We ran LDA on FePtCu$_2$ (I-4m2) and found that its elastic constant C12 is 195.2 GPa, its elastic constant C13 is 192.4 GPa, its elastic constant C33 is 282.7 GPa, its elastic constant C44 is 103.6 GPa, its largest spin moment on one atom is 2.777 μB and its magnetocrystalline anisotropy (positive for an easy axis) is 0.192 meV/atom. When Heusler VCo$_2$Ga is calculated with r²SCAN, the elastic constant C12 is 166.6 GPa, the elastic constant C44 is 149.9 GPa, the largest spin moment on one atom is 1.112 μB, the Poisson's ratio (Hill average) is 0.281, the longitudinal speed of sound in a polycrystal is 6.473 km/s and the transverse speed of sound in a polycrystal is 3.572 km/s. When MgCrRh$_2$ (P4/mmm) is calculated with r²SCAN, the elastic constant C12 is 121.3 GPa, the elastic constant C13 is 122.4 GPa, the elastic constant C33 is 197.0 GPa, the elastic constant C44 is 99.00 GPa, the largest spin moment on one atom is 2.628 μB and the Poisson's ratio (Hill average) is 0.292. We ran GGA-PBEsol on Fe$_2$NiPt (P4/mmm) and found that its elastic constant C12 is 193.2 GPa, its elastic constant C13 is 162.6 GPa, its elastic constant C33 is 331.8 GPa, its elastic constant C44 is 137.9 GPa, its largest spin moment on one atom is 2.721 μB and its Poisson's ratio (Hill average) is 0.293. We ran r²SCAN on VCo2Si (Fm-3m) and found that its elastic constant C12 is 197.8 GPa, its elastic constant C44 is 157.2 GPa, its largest spin moment on one atom is 1.196 μB and its Poisson's ratio (Hill average) is 0.301. We ran LDA on Mn$_2$GeIn (P4/mmm) and found that its elastic constant C12 is 104.3 GPa, its elastic constant C13 is 103.2 GPa, its elastic constant C33 is 195.4 GPa, its elastic constant C44 is 68.44 GPa, its largest spin moment on one atom is 1.751 μB and its magnetocrystalline anisotropy (positive for an easy axis) is 0.061 meV/atom. We ran N12 on rock-salt strontium monoxide (remark: doubtful) and found that its elastic constant C12 is 49.92 GPa, its Poisson's ratio (Hill average) is 0.235 and its longitudinal speed of sound in a polycrystal is 5.790 km/s. Measurements on it find a C12 of 45 GPa (NaCl type, single crystal, 298 K, adiabatic), a Poisson's ratio of 0.212 (300 K, Hill average of single-crystal elastic constants) and a longitudinal speed of sound of 5.674 km/s (300 K, Hill average of single-crystal elastic constants). We ran LDA on PuAs (Fm-3m) and found that its elastic constant C12 is 10.90 GPa, its elastic constant C44 is 27.35 GPa, its largest spin moment on one atom is 4.585 μB, its Poisson's ratio (Hill average) is 0.259, its longitudinal speed of sound in a polycrystal is 3.737 km/s and its transverse speed of sound in a polycrystal is 2.130 km/s. Experimentally, it has an ordered moment of 0.75 μB (single crystal, for Pu, neutron diffraction). We ran r²SCAN on τ-MnAl (P4/mmm) and found that its elastic constant C12 is 16.28 GPa, its elastic constant C13 is 83.17 GPa, its elastic constant C33 is 128.0 GPa, its elastic constant C44 is 124.6 GPa, its largest spin moment on one atom is 2.872 μB and its Poisson's ratio (Hill average) is 0.199. When MnAl (τ, P4/mmm) is measured, the ordered moment is 1.94 μB (for Mn). When RhNiAl (P3m1) is calculated with GGA-PBEsol, the elastic constant C12 is 123.7 GPa, the elastic constant C13 is 102.3 GPa, the elastic constant C33 is 355.1 GPa, the elastic constant C44 is 84.77 GPa, the Poisson's ratio (Hill average) is 0.283 and the longitudinal speed of sound in a polycrystal is 6.107 km/s. When NiAs-type chromous sulfide (on the lattice of TiS) is calculated with r²SCAN, the elastic constant C12 is -1.80 GPa, the elastic constant C13 is -26.92 GPa, the elastic constant C33 is 98.03 GPa, the elastic constant C44 is 45.12 GPa, the largest spin moment on one atom is 3.364 μB and the longitudinal speed of sound in a polycrystal is 4.476 km/s. Measurements on unstrained CrS (C2/c) find an ordered moment of 3.4 μB (for Cr, 77 K). We ran LDA on half-Heusler UPtSn and found that its elastic constant C12 is 100.8 GPa, its elastic constant C44 is 35.05 GPa, its largest spin moment on one atom is 1.796 μB, its Poisson's ratio (Hill average) is 0.362, its longitudinal speed of sound in a polycrystal is 3.798 km/s and its transverse speed of sound in a polycrystal is 1.765 km/s. We ran GGA-PBEsol on Cs$_2$PbCrCl$_6$ (Fm-3m) (spins ferromagnetic) and found that its elastic constant C12 is 17.49 GPa, its elastic constant C44 is 9.76 GPa, its Poisson's ratio (Hill average) is 0.315, its longitudinal speed of sound in a polycrystal is 3.470 km/s, its transverse speed of sound in a polycrystal is 1.804 km/s and its elastic Debye temperature is 195.4 K. When MnRhCoGe (F-43m) is calculated with r²SCAN, the elastic constant C12 is 162.0 GPa, the elastic constant C44 is 108.7 GPa, the largest spin moment on one atom is 3.610 μB, the orbital moment of the most magnetic element is 0.017 μB, the Poisson's ratio (Hill average) is 0.320 and the longitudinal speed of sound in a polycrystal is 5.690 km/s. We ran r²SCAN on Heusler Co$_2$MnGa (Fm-3m) and found that its elastic constant C12 is 150.4 GPa, its elastic constant C44 is 155.6 GPa, its largest spin moment on one atom is 3.034 μB, its Poisson's ratio (Hill average) is 0.270, its longitudinal speed of sound in a polycrystal is 6.024 km/s and its transverse speed of sound in a polycrystal is 3.381 km/s. Measurements on it find an ordered moment of 3 μB (L21, for Mn). When NbMnRuGa (F-43m) is calculated with GGA-PBEsol, the elastic constant C12 is 183.5 GPa, the elastic constant C44 is 117.9 GPa, the largest spin moment on one atom is 0.935 μB, the magnetocrystalline anisotropy (positive for an easy axis) is 0.000 meV/atom, the magnetocrystalline anisotropy per volume (positive for an easy axis) is 0.000 MJ/m³ and the orbital moment of the most magnetic element is 0.039 μB. When InSbTe$_2$ (P4/mmm) is calculated with GAM, the elastic constant C12 is 26.34 GPa and the elastic constant C44 is 13.50 GPa. When Au (I4/mmm) is calculated with r²SCAN (remark: doubtful), the elastic constant C12 is 144.2 GPa and the elastic constant C33 is 215.9 GPa. We ran r²SCAN on Be4OsGe (F-43m) (on the lattice of Be4FeGe) (remark: doubtful) and found that its elastic constant C12 is 145.3 GPa. We ran GGA-PBEsol on iron diboride (P6/mmm) and found that its elastic constant C12 is 235.9 GPa, its elastic constant C13 is 226.0 GPa, its elastic constant C33 is 341.0 GPa, its elastic constant C44 is 145.6 GPa, its largest spin moment on one atom is 0.595 μB and its Poisson's ratio (Hill average) is 0.298. We ran GGA-PBEsol on Co$_2$NiGe (P4/mmm) (remark: doubtful: it relaxed to a cell whose proportions differ from the given one's by over 8%) and found that its elastic constant C12 is 176.6 GPa, its elastic constant C13 is 178.1 GPa, its elastic constant C33 is 277.8 GPa, its elastic constant C44 is 137.3 GPa, its largest spin moment on one atom is 0.891 μB and its Poisson's ratio (Hill average) is 0.309. When Mn$_2$CoGe (F-43m) is calculated with GGA-PBEsol (remark: doubtful), the elastic constant C12 is 190.3 GPa, the elastic constant C44 is 145.1 GPa, the largest spin moment on one atom is 2.651 μB, the Poisson's ratio (Hill average) is 0.320, the longitudinal speed of sound in a polycrystal is 6.176 km/s and the transverse speed of sound in a polycrystal is 3.179 km/s. When LaNiO$_2$ (P4/mmm) is calculated with GGA-PBEsol, the elastic constant C12 is 137.3 GPa, the elastic constant C13 is 86.89 GPa, the elastic constant C33 is 254.4 GPa, the elastic constant C44 is 54.21 GPa, the Poisson's ratio (Hill average) is 0.304 and the longitudinal speed of sound in a polycrystal is 5.995 km/s. When Heusler ZrCo$_2$Al (on the lattice of ZrCo2Ga) is calculated with GGA-PBEsol, the elastic constant C12 is 133.7 GPa, the elastic constant C44 is 96.70 GPa, the largest spin moment on one atom is 0.551 μB, the Poisson's ratio (Hill average) is 0.295, the longitudinal speed of sound in a polycrystal is 6.391 km/s and the transverse speed of sound in a polycrystal is 3.447 km/s.